We ran HISS on KCuS (space group No. 62) and found that its average electron effective mass is 0.59 m0.
When InAl3BAs5 (space group No. 160) is calculated with HISS, the average electron effective mass is 0.13 m0.
We ran HSE06 on PbCdSn2Te4 (space group No. 12) (remark: doubtful: the gap is so narrow that the bands may be inverted) and found that its average electron effective mass is 0.15 m0.
When SrPb2Te3 (space group No. 164) is calculated with PBEsol, the average electron effective mass is 0.16 m0.
When LaAuS2 (space group C2/m) is calculated with HSE06, the average electron effective mass is 0.44 m0.
When Tl2O6BrCl (space group No. 160) is calculated with rVV10, the average electron effective mass is 0.93 m0.
When a 2D form of ZrS2 (space group No. 166) (3L) is calculated with vdW-DF3-opt1, the average electron effective mass is 0.44 m0.
When AlInGa4SeS5 (space group No. 8) is calculated with rev-vdW-DF2, the average electron effective mass is 0.18 m0.
We ran r2SCAN+D3(BJ) on TeBiCl (space group No. 36) and found that its average electron effective mass is 0.22 m0. Experiment gives TeBiCl (P63mc) an electron mass of 0.2 m_e (doped, in the basal plane, Shubnikov-de Haas oscillations).
We ran PBEsol on MgZnGeSiAs4 (space group I-4) and found that its average electron effective mass is 0.07 m0.
When a 2D form of CdCl2 (space group No. 166) (1L nanosheet) is calculated with PBEsol+D3(BJ), the average electron effective mass is 1.34 m0.
When CdSnWO6 (space group No. 102) is calculated with PBEsol, the average electron effective mass is 0.73 m0.
We ran PBEsol on Hf2PtNiSi2 (space group No. 160) (remark: doubtful) and found that its average electron effective mass is 1.29 m0.
We ran r2SCAN on BaCa3Sb2O (space group No. 107) and found that its average electron effective mass is 0.22 m0.
When Ca3Y3AsP2S3 (space group Cm) is calculated with PBEsol (remark: doubtful: the gap is so narrow that the bands may be inverted), the average electron effective mass is 0.26 m0.
We ran r2SCAN on KRbAl2As2O (space group No. 2) and found that its average electron effective mass is 0.34 m0.
We ran mBEEF on K2Sb2STeSe2 (space group No. 1) and found that its average electron effective mass is 0.38 m0.
We ran r2SCAN on CsTlTe (space group No. 156) and found that its average electron effective mass is 0.85 m0.
We ran r2SCAN+rVV10 on a 2D form of β-InSe (space group No. 194) (1L nanosheet) and found that its average electron effective mass is 0.20 m0.
When Cs2CuBrCl6 (space group I4/mmm) is calculated with LDA, the average electron effective mass is 0.30 m0.
We ran PBEsol on Cu2SiSSe2 (space group No. 36) and found that its average electron effective mass is 0.13 m0.
We ran PBEsol on La2BiSn3O6Br3 (space group Cm) and found that its average electron effective mass is 0.85 m0.
We ran vdW-DF2 on YHSe2 (space group No. 11) and found that its average electron effective mass is 1.59 m0.
We ran OFR2 on In4AlPAs4 (space group No. 119) and found that its average electron effective mass is 0.03 m0.
We ran PBEsol on In2Ga3P5 (space group No. 44) and found that its average electron effective mass is 0.08 m0.
When KAlS2 (space group C2/c) is calculated with PBEsol, the average electron effective mass is 0.33 m0.
We ran PBEsol on CsK3Ta3BiO12 (space group No. 166) (remark: doubtful) and found that its average electron effective mass is 0.26 m0.
When InBiO4 (space group No. 65) is calculated with HISS, the average electron effective mass is 0.18 m0.
We ran PBEsol on PbCd3Se2Te2 (space group No. 38) and found that its average electron effective mass is 0.26 m0.
When Cd6TeS4Se (space group No. 8) is calculated with r2SCAN, the average electron effective mass is 0.13 m0.
We ran TM on Li5CuO4 (space group No. 12) and found that its average electron effective mass is 1.15 m0.
We ran r2SCAN+D3(BJ) on Zr2TiPtS8 (space group No. 10) (remark: doubtful) and found that its average electron effective mass is 0.72 m0.